First-principles data

[r2SCAN] Al4GaP5 (Imm2): unit cell dimension a = 3.872 angstrom, b = 19.35 angstrom, lattice constant c = 5.472 angstrom
[rigid-ion Morse (force field)] Ba2SrZr2SnO9 (Cmmm): bulk modulus K = 171 GPa
[r²SCAN+rVV10] 2H-WSe2 (P6_3/mmc), In_W defect, 1 of 8 replaced: largest on-site spin moment = 0.094 Bohr magnetons
[PBEsol+D3(BJ)] B1 LiH: average volume per atom = 7.3 Å³/atom; vs experiment: volume 8.16 Å³/atom (diffraction)
[MACE-MPA-0 (machine-learned potential)] HfZr5N6 (Pmmm), C substituting for N (site 4 of 4), 1 in 12: substitution energy = 1.23 eV
[SevenNet-l3i5 (machine-learned potential)] Sn3TiMg2O10 (Cm): transverse wave speed cT in a polycrystalline solid = 3.438 km s⁻¹, Debye temperature from elastic wave velocities = 486.2 K
[PBE] Mn2MgTe3 (P-3m1), Bi_Mn defect (next to 1 Mg, 1 Mn and 6 Te), 1 of 12 replaced (remark: doubtful: the moment doesn't fit the electron count, so bands are partly filled on this k-mesh): total magnetization of the cell = 4.255 Bohr magnetons, largest on-site spin moment = 4.259 Bohr magnetons
[LDA] NiCo3Si8 (Pmmm), Fe_Co defect (site 2 of 2), 1 of 6 replaced: unit cell dimension a = 3.737 angstrom, b = 5.310 angstrom, lattice constant c = 7.500 angstrom, avg. dopant–NN distance (8 neighbors) = 2.282 angstrom, volumetric strain based on volume per atom = 0.215 %
[PBEsol] Ti2N2O (Cmc2_1) (remark: doubtful: it includes the strain energy of another functional's geometry): heat of formation = -1.84 eV atom⁻¹
[PBEsol] AlGaNP (P3m1), (11-20) surface plane, 3.5 Å thick layer: ionization potential (IP) = 5.67 eV
[revPBE] BiAs2SbSe3Te3, sheet: effective mass of electrons = 0.11 mₑ
[PBEsol] Al7P6As (Cm), neutral Al vacancy (site 3 of 7), 42-atom cell (remark: doubtful: the moment doesn't fit the electron count, so bands are partly filled on this k-mesh): total magnetization of the cell = 0.500 Bohr magnetons, largest on-site spin moment = 0.071 Bohr magnetons
[rev-vdW-DF2] hexagonal GeSb2Te4, isolated sheet, 1-layer slab: nearest-neighbor distance averaged over all atoms = 2.996 angstrom, geometric thickness (center to center of the outermost atoms) = 10.90 angstrom, unit cell dimension a = 4.261 angstrom
[PET-MAD-S 1.6 (machine-learned potential)] NbKS3 (R3m): average volume per atom = 23.8 Å³/atom
[PBEsol] Ga3Fe (P4_2/mnm), (001) surface plane, 6.5 Å thick layer: largest on-site spin moment = 1.056 Bohr magnetons
[PET-MAD-S 1.6 (machine-learned potential)] SnSi5Ge2C4 (Pm): heat of formation = 0.35 eV atom⁻¹